* LiZn2ScS4 (space group P3m1), compare: mixture: RPBE volume in RPBE 19.95 Å³ per atom, formation energy in RPBE -1.219 eV per atom
* Ca2Si3S (space group R-3m), compare: mixture: RPBE volume in RPBE 23.07 Å³ per atom, formation energy in RPBE -0.844 eV per atom
* niobium diarsenide (space group C2/m), compare: mixture: RPBE volume in RPBE 18.72 Å³ per atom, formation energy in RPBE -0.456 eV per atom; vs measured: volume 18.01 Å³/atom (295 K, diffraction)
* HfMnZn2 (space group P6_3mc), compare: mixture: RPBE volume in RPBE 16.30 Å³ per atom, formation energy in RPBE -0.133 eV per atom, largest moment on an atom in RPBE 3.64 μB
* TaOs2 (space group I4_1/amd), compare: mixture: RPBE volume in RPBE 15.75 Å³ per atom, formation energy in RPBE -0.196 eV per atom
* β-B2O3 (space group Cmc21), compare: structure: RPBE volume in RPBE 7.85 Å³ per atom, formation energy in RPBE -2.164 eV per atom; vs measured: B2O3 (P3121): volume 9.05 Å³/atom (diffraction); B2O3 (phase not stated): formation enthalpy -1272.8 kJ/mol, or -2.6383 eV/atom (298 K)
* CaIr2O5 (space group Pnnm), compare: mixture: RPBE volume in RPBE 12.00 Å³ per atom, formation energy in RPBE -1.143 eV per atom, largest moment on an atom in RPBE 0.00 μB
* iron diboride (space group Pmmn), compare: mixture: RPBE volume in RPBE 7.81 Å³ per atom, formation energy in RPBE -0.239 eV per atom, largest moment on an atom in RPBE 0.00 μB; vs measured: FeB2 (P6/mmm): volume 8.12 Å³/atom (diffraction)
* Ta2NiH3 (space group Cc), compare: mixture: RPBE volume in RPBE 9.11 Å³ per atom, formation energy in RPBE -0.096 eV per atom
* Fe7CoAlSn (space group R3m), compare: mixture: RPBE volume in RPBE 12.85 Å³ per atom, formation energy in RPBE -0.057 eV per atom, largest moment on an atom in RPBE 2.64 μB
* w-boron nitride, compare: structure: RPBE volume in RPBE 6.06 Å³ per atom, formation energy in RPBE -0.989 eV per atom; vs measured: formation enthalpy -263.2 kJ/mol, or -1.364 eV/atom (powder, 298.15 K, fluorine bomb calorimetry); BN (F-43m): volume 5.91 Å³/atom (diffraction)
* Ti13Mn5Cu6O4 (space group R-3m), compare: mixture: RPBE volume in RPBE 13.22 Å³ per atom, formation energy in RPBE -0.789 eV per atom, largest moment on an atom in RPBE 2.36 μB